[r2SCAN meta-GGA] Ir₅Sc₂Ta₃ [#164]: atomic volume = 18 Å³ per atom
[r2SCAN meta-GGA] Ca₂CuSe₃ [#193]: mass density = 4.54 g/cm^3, formation energy ΔE_cp relative to the most competing phases = 267 meV atom⁻¹, cohesive energy (E_coh) = 3.96 eV/atom, density of states at the Fermi level = 0.34 per eV per atom
[PBEsol+DMFT at 600 K with J = 0.92 eV and a fixed double counting] AlGeMn₆Ti₄ [#164], j: 0.92, double counting: fixed, bands: pbesol, kelvin: 600: DMFT magnetic-ion character of the band-edge states (lesser of the two edge values, 0 if there is no gap or a broad band defines it) = 0.00 %
[r2SCAN meta-GGA] Li₆O₄ [#10]: calculated energy gap = 3.0 eV
[r²SCAN+U] Fe₂Li₂NiO₅ [#12]: ΔE_f = -1.6 eV/atom
[r2SCAN meta-GGA] CoFe₂O₁₀V₂Zn [#31]: maximum local magnetic moment = 3.80 μB, saturation magnetic polarisation J_s = 0.00 T, energy of the lowest non-ferromagnetic order relative to the ferromagnetic state = -82 meV per magnetic atom
[r2SCAN meta-GGA] PdTe [#131]: ΔE_f = -0.3 eV/atom [experimental value: PdTe (P63/mmc): formation enthalpy = -9 kcal/mol (298 K)]
[GGA-PBEsol] Cu₂Ga₂Li₂MgTi [#115]: mass density = 5.42 g/cm^3, formation energy ΔE_cp relative to the most competing phases = 54 meV atom⁻¹, density of states at the Fermi level = 0.22 per eV per atom
[r²SCAN+rVV10] Ag₂Se₅Ta₂ [#14]: atomic volume = 22 Å³ per atom
[the RPA on a second structure type (on r²SCAN's orbitals)] Br₂Sr [#136], type: fluorite: RPA energy of the fluorite polymorph relative to this structure = -35 meV atom⁻¹, absolute RPA energy difference with respect to the fluorite structure = 35 meV atom⁻¹
[r2SCAN meta-GGA] Ge₂Mo₃ [#139]: calculated energy gap = 0.0 eV
[r2SCAN meta-GGA] (110) L21 AlMn₂Ti surface: electron work function = 4.3 eV
[r2SCAN meta-GGA] In₂MgO₅Sr [#58]: atomic volume = 13 Å³ per atom
[r2SCAN meta-GGA] Ga₃PtZr₄ [#38]: mass density = 8.31 g/cm^3, formation energy ΔE_cp relative to the most competing phases = 52 meV atom⁻¹, cohesive energy (E_coh) = 5.41 eV/atom, density of states at the Fermi level = 0.64 per eV per atom
[r²SCAN+rVV10] ZrO2 [P21/m]: mass density = 5.83 g/cm^3, cohesive energy (E_coh) = 7.67 eV/atom [experimental value: ZrO2 (monoclinic, P21/c): cohesive energy = 7.562 eV per atom (0 K); ZrO2 (phase not stated): density = 5.8 g/cm³ (fused material)]
[G₀W₀@HSE06] Cs8CrAs14O4 [C2], start: HSE06: minimum direct G0W0 band gap (HSE06 starting point) = 2.25 eV, minimum direct gap minus fundamental gap (G0W0 on HSE06) = 0.03 eV
[r2SCAN meta-GGA] BaGa₂Se₅Sr [#15]: calculated energy gap = 2.2 eV
[r2SCAN meta-GGA] Sr2YbTaO6 [P21/c] (remark: the magnetic order is undecided): maximum local magnetic moment = 0.94 μB, saturation magnetic polarisation J_s = 0.00 T
[r2SCAN meta-GGA] CrS [C2/c], (110) surface: valence band maximum below the vacuum level = 5.4 eV
[r2SCAN meta-GGA] Co2B [P6222]: net spin moment = 0.9 μB per atom [experimental value: Co2B (I4/mcm): saturation moment per atom = 0.5222 μB (single crystal, easy-axis spontaneous magnetization from Arrott-Belov plots)]
[r²SCAN+U+rVV10] N₂O₆Ti [#2]: mass density = 2.34 g/cm^3, formation energy ΔE_cp relative to the most competing phases = 39 meV atom⁻¹
[r2SCAN meta-GGA] TaFe3Ru4 [P-6m2]: maximum local magnetic moment = 2.79 μB, saturation magnetic polarisation J_s = 0.00 T, magnitude of the spin polarization at the Fermi level = 0.00 %, energy of the lowest non-ferromagnetic order relative to the ferromagnetic state = -128 meV per magnetic atom
[r2SCAN meta-GGA] CrMn₂Pd [#51]: net spin moment = 0.0 μB per atom
[r²SCAN+rVV10] AuBiK₂ [#63]: net spin moment = 0.0 μB per atom
[r2SCAN meta-GGA] (120) Fe₄Nb₄P₄Ta surface [#87]: electron work function = 3.9 eV
[r2SCAN meta-GGA] O₅Zn₃Zr [#7]: atomic volume = 12 Å³ per atom
[r2SCAN meta-GGA] Mg₃O₅Ru [#9]: atomic volume = 10 Å³ per atom
[r2SCAN meta-GGA] AuScSi [#216]: atomic volume = 19 Å³ per atom [experimental value: AuScSi (P-6m2): volume = 17.42 Å³/atom (diffraction)]
[r2SCAN meta-GGA] Heusler Fe₂SbTi: maximum local magnetic moment = 1.72 μB, saturation magnetic polarisation J_s = 0.00 T, magnitude of the spin polarization at the Fermi level = 0.00 %
[r²SCAN+rVV10] OTeZn₂ [#1] (remark: the magnetic order is undecided): net spin moment = 0.0 μB per atom
[r²SCAN+U] Li₂MnNi₅O₈ [#71]: rigidity modulus = 95 GPa, elastic modulus = 241 GPa
[r2SCAN meta-GGA] FLa [#164]: ΔE_f = -2.8 eV/atom